DFT results

compound & symmetry & case & functional & remark & result & expt. \\
\hline
CaO & - & (0 0 1) face, slab thickness = 14.3 Å & PBE+D3(BJ) & doubtful & calculated direct band gap 3.538 eV & bulk CaO (Fm-3m): smallest direct gap 7.08 eV (assigned to Γ though others put the least direct gap at X, at an unstated temperature) \\
rock-salt CsH & Fm-3m & - & PET-OMat-S (machine-learned potential) & - & atomic volume 33.5 A^3/atom & volume 32.40 Å³/atom (diffraction) \\
theta-Al2O3 & - & neutral O-site vacancy (V_O) (site 3 of 3), 30-atom supercell, Al-rich conditions & PBEsol & - & energy of formation 1.63 eV & - \\
TiMoS2Te2 & P3m1 & neutral Ti-site vacancy (V_Ti), pure-element reservoirs, 24-atom supercell & LDA & doubtful: it includes the strain energy of another functional's geometry & energy of formation 3.61 eV & - \\